crystal & symmetry & system & theory & remark & work function Φ [eV] & expt. \\
\hline
indium(II) selenide & Pnnm & (010) slab, 5.5 Å film & DFT (r2SCAN) & - & 4.61 & InSe (R3m): work function 4.5 eV ((001) face, XPS secondary-electron cutoff) \\
Pt$_{3}$Hg & Pm$\bar{3}$m & (111) slab, 9.2 Å film & optB88-vdW & - & 5.43 & - \\
ordered YAlGe$_{0.5}$Si$_{0.5}$ & Amm2 & (010) slab, 6.0 Å film & DFT-PBEsol & - & 3.53 & - \\
RuCoNi & P2$_{1}$/m & (100) slab, 8.7 Å film & DFT-PBEsol & - & 4.84 & - \\
pyrite-type palladium diselenide & - & (001) slab, 12.5 Å film & DFT (r2SCAN) & - & 5.06 & PdSe2 (puckered pentagonal layered, Pbca): work function 4.88 eV (film, 20 layers, Kelvin probe force microscopy) \\
MnPtAs & F$\bar{4}$3m & (110) slab, 10.5 Å film & DFT-PBEsol & - & 4.66 & - \\
PdIn$_{2}$ & I4/mmm & (010) slab, 5.5 Å film & DFT-PBEsol & - & 4.28 & - \\
bcc elemental iron & - & (001) slab, 9.9 Å film & DFT-PBE & - & 3.88 & work function 4.68 eV (bcc, single crystal, (001) face) \\
C54 titanium disilicide & Fddd & (001) slab, 10.6 Å film & DFT (r2SCAN) & - & 3.65 & TiSi2 (Fddd): work function 4 eV \\
IrO2 & P42/mnm & (001) surface, 7.9 Å film & WC & - & 5.08 & - \\
rock-salt yttrium monobismuthide & Fm$\bar{3}$m & (001) slab, 9.5 Å film & r2SCAN+rVV10 & - & 3.74 & - \\
ordered Pt$_{2}$Ge$_{0.5}$Si$_{0.5}$ & C2/m & (100) slab, 13.3 Å film & DFT-PBEsol & - & 5.07 & - \\
rutile-type rhodium(IV) oxide & - & (100) slab, 4.5 Å film & DFT-PBE & - & 6.32 & - \\
ordered Hf$_{0.5}$Zr$_{0.5}$Se$_{1.25}$Te$_{0.75}$ & Pm & 2D sheet, 2 layers & optB88-vdW & doubtful & 5.07 & - \\
PdAu$_{3}$ & C2/m & (100) slab, 4.7 Å film & DFT-PBE & - & 5.38 & - \\
ZrSe2 & - & Sc substituting for Zr in a sheet, 1 in 12 & DFT-PBEsol & - & 6.28 & - \\
PtPdGe$_{2}$ & Pmc2$_{1}$ & (010) slab, 18.4 Å film & BLYP & - & 4.30 & - \\
WSTe & R3m & 2D sheet, 4 layers & DFT-PBE & doubtful & 5.68 & - \\
argentic fluoride & P2$_{1}$/c & 2D sheet, 2 layers & DFT (LDA) & - & 7.53 & - \\
Sc4AlN5 & C2/m & (100) surface, 13.5 Å film & DFT-PBEsol & - & 3.26 & - \\
TiPtSi2 & P21/m & (010) surface, 5.6 Å film & DFT-PBEsol & - & 4.31 & - \\
fcc calcium metal & Fm$\bar{3}$m & (110) slab, 5.9 Å film & DFT-PBEsol & - & 2.46 & Ca (Fm-3m): work function 2.87 eV \\
Mo & Im-3m & (001) surface, 7.8 Å film & DFT-PBE & - & 4.00 & work function 4.5 eV (single crystal, (001) face, thermionic emission) \\
CoSnCl$_{6}$ & R3 & 2D sheet, 2 layers & rev-vdW-DF2 & - & 6.53 & - \\